Simulation summary

[MS0] LaAuGa2Al4 (P4/mmm, tetragonal), Ga-site Cd (Cd_Ga), 1 in 8 (remark: doubtful: it includes the strain energy of another functional's geometry): ΔE_sub = 0.46 eV
[PBEsol] V3Ru (Cmcm, orthorhombic), (001) surface plane, 8.4 Å film: E_surf = 3.12 J/m²
[PBEsol] TiMo2Al8 (Cm), Fe substituting for Mo (next to 12 Al), 1 in 10: density of states within about 0.4 eV of the Fermi energy = 0.473 states/eV per atom, spin polarisation near the Fermi level = -1.69 %, net μ_spin per cell = 1.861 μ_B, highest spin moment of any atom = 1.667 μ_B
[LAK] BeCd3Te2Se2 (Cmm2, orthorhombic): ΔHf = -0.64 eV per atom
[r2SCAN] Chevrel-phase Mo3Te4, Mo-site Cu (Cu_Mo), 1 in 12: ΔE_sub = 1.26 eV
[PBEsol] ilmenite-type MgGeO3 (R-3, rhombohedral): harmonic average of the effective mass of holes over crystal directions = 1.972 mₑ
[r2SCAN] MgTiTa (P4/nmm, tetragonal), (110) surface plane, 9.2 Å film: density of states within about 0.2 eV of the Fermi energy = 1.038 states/eV per atom
[WC] Zr3Rh2PdAl2In (Amm2, orthorhombic): density of states within about 0.4 eV of the Fermi energy = 0.501 states/eV per atom
[r²SCAN+D3(BJ)] Pt3ZrTeSe7 (P3m1), neutral Zr interstitial, 36-atom cell: maximum host-atom displacement = 0.253 Å
[PBEsol] TaRuCoGa (F-43m, cubic), (110) surface plane, 4.3 Å film: electron work function = 4.56 eV
[r2SCAN] Zr2Si (I4/mmm), (100) surface, 3.9 Å film: E_surf = 1.87 J/m²
[MS0] GeI2 (P6_3mc, hexagonal), atomically thin sheet, 4 layers: calculated minimum direct band gap = 2.319 eV; vs experiment: bulk GeI2 (P-3m1): band gap 2.59 eV (optical measurement)
[AM05] AgCu2 (I4/mmm, tetragonal): density of states within about 0.4 eV of the Fermi energy = 0.299 states/eV per atom
[LDA] Ti5Al2C3 (R-3m), Na substituting for Ti (site 3 of 3), 1 in 20: density of states within about 0.4 eV of the Fermi energy = 0.428 states/eV per atom
[r²SCAN+SOC] HfZrCS (P-6m2, hexagonal), neutral S vacancy defect (Vac_S) (next to 6 Zr), 32-atom cell, from the pure elements: ΔEf = 4.53 eV
[r2SCAN] Ti5Co4Cu (P4/mmm), (101) surface, 11.5 Å film (remark: doubtful): density of states within about 0.2 eV of the Fermi energy = 0.656 states/eV per atom, spin polarisation near the Fermi level = 30.75 %, highest spin moment of any atom = 1.444 μ_B
[r2SCAN] BaAg2Bi2 (Cmme, orthorhombic), Bi-site In (In_Bi) (5-fold site), 1 in 12 (remark: doubtful): density of states within about 0.4 eV of the Fermi energy = 0.322 states/eV per atom
[PBEsol] NiAs-type CoS (P63/mmc), (10-10) surface, 8.6 Å film: density of states within about 0.2 eV of the Fermi energy = 0.908 states/eV per atom
[r²SCAN+D3(BJ)] Sn2Se3Te (Pm, monoclinic), neutral Se-on-Te antisite (Se_Te), 24-atom cell: average outward displacement of the defect's nearest neighbors = -0.025 Å, maximum host-atom displacement = 0.046 Å
[MS1] CaNiAgGe (P4/nmm, tetragonal), (101) surface plane, 11.0 Å film: electron work function = 3.37 eV
[r2SCAN] MnAlSi (P4/nmm, tetragonal), Al-site In (In_Al), 1 in 8: ΔE_sub = 1.05 eV
[rMS-RPBEl] MoRu2 (P6_3/mmc, hexagonal), (0001) surface plane, 13.0 Å film: E_surf = 2.20 J/m²
[r2SCAN] SrClBr (P4/nmm, tetragonal), neutral native Br interstitial (Br_i), 24-atom cell: net μ_spin per cell = 1 μ_B, highest spin moment of any atom = 0.388 μ_B
[HSE06] TaW6Al (P4/mmm, tetragonal): density of states within about 0.4 eV of the Fermi energy = 0.551 states/eV per atom
[HSE06] Hf2S3 (C2/m, monoclinic), (010) surface plane, 15.9 Å film (remark: doubtful: it includes the strain energy of another functional's geometry): E_surf = 0.70 J/m²
[PBEsol] MgHf4S8 (C2/m, monoclinic), neutral S vacancy defect (Vac_S) (site 1 of 3), 26-atom cell: density of states within about 0.4 eV of the Fermi energy = 0.388 states/eV per atom
[mTASK] ScNi2P2 (I4/mmm, tetragonal), (100) surface plane, 7.4 Å film: electron work function = 3.69 eV
[r2SCAN] ThTl2F6 (P-62m, hexagonal), neutral F vacancy defect (Vac_F) (1-fold site), 27-atom cell, from the pure elements: ΔEf = 5.60 eV
[r²SCAN+D3(BJ)] ZrSn3S5Te3 (P3m1, trigonal), S-site Br (Br_S) (site 1 of 5), 1 in 15: lattice parameter a = 3.836 Å, cell length c = 25.17 Å, doped-site bond distance d_avg, averaged over the 3 nearest neighbours = 2.924 Å, lattice volume change on a per-atom basis = 1.599 %
[r²SCAN+rVV10] K2CuVS4 (Fddd), P substituting for S, 1 in 16: ΔE_sub = 2.43 eV
[LDA] Ga2Al2P3As (P1, triclinic), neutral P-on-As antisite (P_As) (next to 2 Al and 2 Ga), 32-atom cell, from the pure elements (remark: doubtful: it includes the strain energy of another functional's geometry): ΔEf = -0.18 eV
[LDA] Ti3Se5 (P-1), neutral Ti vacancy (site 4 of 4), 32-atom cell: density of states within about 0.4 eV of the Fermi energy = 0.553 states/eV per atom